formula; symmetry; system; experiment; theory; remark; calculated E_gap [eV]
Mg3PdCu8; P-4m2; +2.25% shear strain between [100] and [001]; -; PBEsol; -; 0.00
SnSi3Ge4; P1; Cm order with 42% unlike pairs; -; r²SCAN; -; 0.23
rhombohedral nitrate of soda (NaNO3); R32; shear strain of +2.25% between the [1-100] and [0001] directions; -; HSE06; -; 4.86
tetragonal calcium titanium trioxide (CaTiO3); P4mm; -; CaTiO3 (perovskite): band gap 3.5 eV (approximate value); HSE06; -; 3.77
orthorhombic In3AsSb2; Imm2; biaxially strained by +2.25% in the (001) plane; -; HSE06; doubtful: the step to a band edge, which was taken from another method's bands, may not hold here; 0.00
trigonal ordered In0.25Ga0.75Te; P3m1; -; -; PBE0; -; 1.46
AgTaNbMo3; Cmm2; -; -; revPBE; -; 0.00
trigonal InBNP; P3m1; external pressure of 8 GPa; -; r²SCAN; -; 0.20
tetragonal ordered Sn0.5Ge0.5Se2; I-4; -; -; PBEsol; -; 1.33
tetragonal Ag2CuAl; P4/mmm; external pressure of 8 GPa; -; PBEsol; -; 0.00
cubic Ca3AsSb; Pm-3m; ε_[110] = -2.4%, uniaxial; -; PBE0; -; 1.58
rhombohedral ordered RuGe0.75Si0.25; R3; (0001) plane strained biaxially by -2.25%, remaining dimensions unchanged; -; HSE06@PBE; doubtful: the k-points may have missed a band edge, or a crossing of bands; 0.36
monoclinic CdSnCu2Se4; C2; -; CdSnCu2Se4 (tetragonal, I-42m): band gap 0.96 eV; HSE06; -; 0.00
hexagonal K5AgS3; P-62m; -; -; HSE06@PBE; -; 2.11
monoclinic ordered In0.75Ga0.25S; Cm; lattice fixed to that of In3GaSe4; -; HSE06@PBE; -; 1.05
tetragonal yttrium oxytelluride (Y2O2Te); I4/mmm; (001) plane strained biaxially by +2%, remaining dimensions unchanged; -; PBEsol; -; 0.99
orthorhombic Sr2ZrTiO6; Pmm2; -; -; HSE06; -; 4.09
trigonal ordered MoS1.5Se0.5; P3m1; -; MoS1.5Se0.5 (alloy, P63/mmc): optical gap 1.79 eV (1 layer, photoluminescence); PBE0@PBE; -; 1.81
trigonal YLuAl2O6; P-3m1; (10-10) plane strained biaxially by +1.6%, remaining dimensions unchanged; -; HSE06@PBE; -; 5.06
monoclinic SnPI; Cm; shear strain of +1.12% between the [010] and [001] directions; -; HSE06@PBE; -; 0.96
rhombohedral KNbO3; R3m; -; -; HSE06@PBE; -; 3.99
tetragonal PbYGaO4; I4mm; -; -; HSE06@PBE; -; 2.44
orthorhombic NaLaZr2O6; Pmma; Pmma configuration, 67% heteroatomic pairs; -; HSE06@PBE; -; 5.54
rhombohedral anhydrous lithium hydroxide (LiOH); R3m; -; -; HSE03; -; 6.45
wurtzite InN; P63mc; -; band gap 0.69 eV (wurtzite, 0 K); r2SCAN+rVV10; doubtful: the gap is so narrow that the bands may be crossed or inverted; 0.06
Cu2InAl3; Fmm2; -; -; optB88-vdW; -; 0.00
Pt4S4Te3Se; -; sheet; -; revPBE; -; 1.07
orthorhombic stannous telluride (SnTe); Cmcm; -; SnTe (phase not stated): band gap 0.3 eV (4 K, approximate); r2SCAN+rVV10; doubtful: so small a gap may close between the k-points; 0.06
t-lanthanum orthoniobate; -; biaxially strained by +0.5% in the (001) plane; unstrained LaNbO4 (monoclinic fergusonite, C2/c): band gap 4.35 eV (powder, UV-vis diffuse reflectance); HSE06; -; 5.73
orthorhombic Fe2CoNiB2; Fmm2; (001) plane strained biaxially by +2.25%, remaining dimensions unchanged; -; RPBE; -; 0.00
SnSi2O6; C222; on the lattice of GeSi2O6; -; HSEsol; -; 5.03
BaTiO3; Amm2; -3% biaxial strain in the (010) plane; unstrained BaTiO3 (perovskite, P4mm): band gap 3.22 eV; GW (G0W0 from PBE); -; 3.96